DFT results

DFT-LDA predicts that SrRuTeO6 (space group P312) (-2.4% uniaxial strain along [0001], other dimensions held) has a largest on-site spin moment of 1.397 μ_B. HSE03 gives FeV3O6 (space group R3, No. 146) a largest on-site spin moment of 4.139 μ_B and an enthalpy of mixing ΔH_mix from the R-3c end members Fe2O3 and V2O3 of -85.64 meV per atom. HSE06 hybrid DFT predicts that MnSnBa2O6 (space group Fm-3m, No. 225) (remark: not the ground state) has a largest on-site spin moment of 2.764 μ_B. vdW-DF2 gives ScSbNi2O6 (space group R3, No. 146) (-1.5% biaxial strain in the (11-20) plane) (remark: not the ground state) a largest on-site spin moment of 1.580 μ_B. In the lab, unstrained ScSbNi2O6 (trigonal corundum-related Ni3TeO6 type, R3) shows an ordered moment of 1.87 μB (for Ni, 1.7 K, neutron powder diffraction). r2SCAN+SOC gives CoRuZrSc (space group F-43m, No. 216) (on the lattice of ScZrRuIr) a largest on-site spin moment of 1.308 μ_B and a magnitude of the largest atomic orbital magnetic moment of 0.043 μ_B. MGGAC predicts that FeRbF6 (space group R-3m, No. 166) (on the lattice of RbRuF6) has a largest on-site spin moment of 2.497 μ_B. HLE17 gives AlCoMn2 (space group F-43m, No. 216) (+1% uniaxial strain along [001], other dimensions held) a largest on-site spin moment of 3.774 μ_B. r2SCAN+rVV10 predicts that RbIrF6 (space group R-3m) has a largest on-site spin moment of 1.067 μ_B. r2SCAN0 predicts that K2RbErI6 (space group R3) has a largest on-site spin moment of 3.018 μ_B. PBEsol+U predicts that MgVO3 (space group Cmcm) (-3% uniaxial strain along [001], other dimensions held) has a largest on-site spin moment of 1.032 μ_B. vdW-DF-cx+U predicts that MnS (space group I-4m2) has a largest on-site spin moment of 4.545 μ_B. Measurements on MnS (α, Fm-3m) find an ordered moment of 5 μB (for Mn, low temperature, neutron diffraction). r2SCAN+D3(BJ) gives VSeCl (space group P21/m, No. 11) (remark: doubtful: it relaxed to a cell whose proportions differ from the given one's by over 8%) a largest on-site spin moment of 1.949 μ_B. WC predicts that rhombohedral nickel trifluoride (space group R-3c, No. 167) has a largest on-site spin moment of 0.824 μ_B. HSE06 hybrid DFT predicts that FeO (space group P42/mmc) (on the lattice of CuO) has a largest on-site spin moment of 3.534 μ_B. When FeO (Fm-3m) is measured, the ordered moment is 4.03 μB (for Fe, for the composition Fe₀.₉₉O, at 8 K, by neutron diffraction, on a powder). r2SCAN+D3(BJ)-ATM gives As2CuO4 (space group P4/ncc, No. 130) (remark: not the ground state) a largest on-site spin moment of 0.640 μ_B. HSE06 hybrid DFT gives NiPb2N2 (space group Fmmm, No. 69) a largest on-site spin moment of 1.327 μ_B.